Simulation summary

Compound & Symmetry & System & Method & Remark & Result & experimental value \\
\hline
SrLaPSe & R3m & +0.8% biaxial strain in the (0001) plane & PBEsol & doubtful & average high-frequency dielectric constant 8.930; n_∞ (orientational average) 2.988 & - \\
AlPbO3 & P-31m & -0.5% uniaxial strain along [11-20] & r2SCAN & - & strain energy 0.205 meV per atom; longitudinal stress in uniaxial tension (+) or compression (−) -0.874 GPa & - \\
Y2AsN & #123 & pressure: 2.5 GPa & LDA & without LO-TO splitting & highest phonon wavenumber at q = 0 (without LO–TO splitting) 312 cm^-1 & - \\
Nb3Mo2Ru & #123 & in the unit cell of V3Mo2Ru & optB88-vdW & - & density of electronic states g(E) within roughly 0.2 eV on either side of the Fermi level 0.575 states/eV per atom & - \\
tetragonal LaVO4 & I41/amd & at 3 GPa & PBEsol & - & computed minimum direct band gap 3.096 eV & - \\
ZrTiTe4 & #10 & applied [010]–[100] shear of +3.6% & LDA & - & min. optical phonon freq. at Γ (imag. as negative) 82.61 cm^-1 & - \\
CdIn2PbO6 & R3 & - & HSE06 & - & computed E_gap 1.7 eV & - \\
AgBPbO4 & #82 & - & PBEsol & - & E_form -1.2 eV/atom & - \\
MnCoPtNi & #47 & (001) plane strained biaxially by -1.5% & r2SCAN & - & min. optical phonon freq. at Γ (imag. as negative) 148.0 cm^-1 & - \\
LaY3In4S12 & #6 & - & PBEsol & - & average high-frequency dielectric constant 8.652; n_∞ (orientational average) 2.941 & - \\
SrPtH2 & #166 & - & PET-MAD-S 1.6 (machine-learned potential) & - & min. optical phonon freq. at Γ (imag. as negative) 86.77 cm^-1 & - \\
AlIn3Te4 & #221 & - & PBEsol+D3(BJ) & - & cell volume per atom 27 Å^3/atom & - \\
CaAu2GeS4 & #23 & - & PBEsol & doubtful: it relaxed to a cell whose proportions differ from the given one's by over 8% & E_form -0.7 eV/atom & - \\
LiCuTe & #216 & - & HSE06 & - & E_form -0.7 eV/atom & - \\
ZrFe4Au & #216 & (001) plane strained biaxially by -1% & PBEsol & without LO-TO splitting & highest phonon wavenumber at q = 0 (without LO–TO splitting) 326 cm^-1 & - \\
FrKI2 & R-3m & - & PBEsol & - & c13 9.20 GPa; c33 15.39 GPa; c44 8.86 GPa; Poisson's ratio (Voigt–Reuss–Hill average) 0.300; polycrystalline P-wave velocity 2.023 km s⁻¹; speed of sound (shear waves, polycrystal) 1.081 km s⁻¹ & - \\
Y6Zn3Al2Ga & #71 & - & LDA & - & density of electronic states g(E) within roughly 0.4 eV on either side of the Fermi level 0.656 states/eV per atom & - \\
CsNa2Bi & Pmmn & at 3 GPa & PBEsol & doubtful: the result may have an error that comes from the set-up or the analysis & min. optical phonon freq. at Γ (imag. as negative) 41.27 cm^-1 & - \\
cobalt monosilicide (CoSi) & #62 & (001) plane strained biaxially by -2.4% & r2SCAN & - & min. optical phonon freq. at Γ (imag. as negative) 148.0 cm^-1 & - \\
GaBAsSb & #9 & - & r2SCAN & - & average of the 4 shortest interatomic distances from the B site 2.213 Å & - \\
CdHg2ZnTe4 & Amm2 & - & vdW-DF3-opt2 & doubtful: it includes the strain energy of another functional's geometry & E_form -0.2 eV/atom & - \\
RbK3Se2 & #115 & - & LDA & - & computed minimum direct band gap 1.787 eV & - \\
LiAgMoO4 & I-4 & - & LDA & without LO-TO splitting & highest phonon wavenumber at q = 0 (without LO–TO splitting) 880 cm^-1 & - \\
CaAuAgIn & #216 & - & r2SCAN & - & a-axis length 6.981 Å; mass density 8.975 g/cm³; mean distance to the closest neighbouring atom 3.023 Å & - \\
AgSiP & #160 & - & LDA & - & computed E_gap 0.5 eV & - \\
nickel carbodiimide (NiCN2) & #166 & (0001) plane strained biaxially by -3% & GAM & - & cell volume per atom 10 Å^3/atom & unstrained NiCN2 (P63/mmc): volume 9.98 Å³/atom (293 K, diffraction) \\
CsYSeTe & #160 & - & PET-OMat-S (machine-learned potential) & - & E_form -1.6 eV/atom & - \\
BeHg2Se2Te & #44 & - & PET-OMat-S (machine-learned potential) & - & cell volume per atom 28 Å^3/atom & - \\
In2Br5Cl & #1 & - & HSE06+D3 & - & maximum zone-centre phonon frequency ω_max of the modelled cell 248.6 cm^-1; formation energy referenced to the C2/m phases of InCl3 and InBr3 1.621 meV per atom & - \\
RuIr2CuAl4 & #99 & - & MS-PBEl & - & density of electronic states g(E) within roughly 0.2 eV on either side of the Fermi level 0.231 states/eV per atom & - \\
Ti3Mo2Co & #123 & - & mBEEF & - & density of electronic states g(E) within roughly 0.2 eV on either side of the Fermi level 1.022 states/eV per atom; spin polarisation in the vicinity of the Fermi level 6.17 %; largest atomic spin magnetic moment 1.243 Bohr magnetons & - \\
Cs3La2ScS6 & #8 & - & WC & - & formation energy referenced to the R3m phases of CsScS2 and CsLaS2 21.53 meV per atom & - \\